{"compound": "BiIn4Sb3", "space_group": "I4mm", "method": "DFT (LDA)", "remark": "doubtful: it relaxed to a cell whose proportions differ from the given one's by over 8%", "density of states within about 0.2 eV of the Fermi level [states/eV per atom]": 0.284}
{"compound": "SnHgPb2S4", "space_group": "Pmm2", "method": "DFT (PBEsol)", "volume [Å³/atom]": 23.8}
{"compound": "TlHSiF6", "space_group": "P1", "method": "hybrid DFT (HSE06)", "theoretical band gap [eV]": 6.75}
{"compound": "1T-palladium diselenide", "system": "at 1 GPa", "method": "vdW-DF-C09", "remark": "without LO-TO splitting", "highest zone-center phonon [cm-1]": 231, "measured": "PdSe2 (orthorhombic puckered pentagonal layered, Pbca) at ambient pressure: highest zone-centre phonon 271.5 cm⁻¹ (300 K, Raman)"}
{"compound": "Pb4SeS3", "space_group": "Pm-3m", "method": "GW (G0W0 from PBE)", "theoretical band gap [eV]": 0.52}
{"compound": "zirconium germanate", "space_group": "Cmmm", "method": "vdW-DF-cx", "bulk modulus [GPa]": 202, "measured": "ZrGeO4 (I41/a): bulk modulus 238 GPa (high-pressure angle-dispersive powder X-ray diffraction)"}
{"compound": "In4SSeTe4", "space_group": "Pm", "method": "rVV10", "volume [Å³/atom]": 30.2}
{"compound": "NiAgIn4", "space_group": "P4/mmm", "method": "LAK", "density of states within about 0.2 eV of the Fermi level [states/eV per atom]": 0.393}
{"compound": "GaAlCu4S6", "space_group": "Cm", "system": "biaxially strained by +2.4% in the (001) plane, cell otherwise fixed", "method": "DFT (LDA)", "density of states within about 0.4 eV of the Fermi level [states/eV per atom]": 0.545}
{"compound": "Pt2LaSi", "space_group": "R-3m", "method": "r2SCAN+SOC", "formation energy [eV/atom]": -1.09}
{"compound": "IrGd", "space_group": "P6_3/mmc", "method": "PET-OMat-S (machine-learned potential)", "bulk modulus [GPa]": 104}
{"compound": "ZnO", "space_group": "F-43m", "system": "+3.38% shear strain between [001] and [110]", "method": "hybrid DFT (HSE06)", "theoretical smallest direct gap [eV]": 2.182, "measured": "unstrained ZnO (zinc blende, F-43m): band gap 3.27 eV"}
{"compound": "Ba2CuSi", "space_group": "R3m", "method": "hybrid DFT (HSE06)", "elastic constant C13 [GPa]": 2.72, "elastic constant C33 [GPa]": 24.85, "elastic constant C44 [GPa]": 1.01, "Poisson's ratio (Hill average)": 0.312}
{"compound": "Ti3NbPd8", "space_group": "Immm", "method": "DFT (PBEsol)", "remark": "doubtful: the cell and its end members may not have kept one structure", "energy of mixing from NbPd2 and TiPd2 in the I4/mmm structure [meV/atom]": -7.255}
{"compound": "NbTaSn2O7", "space_group": "Cm", "method": "DFT (PBEsol)", "bulk modulus [GPa]": 81}
{"compound": "chalcopyrite CuBS2", "system": "+3% equibiaxial strain in (110)", "method": "DFT (PBEsol)", "lowest optical phonon at the zone centre (negative if imaginary) [cm⁻¹]": 96.73, "mean electronic relative permittivity": 8.675, "long-wavelength refractive index (mean over directions)": 2.945}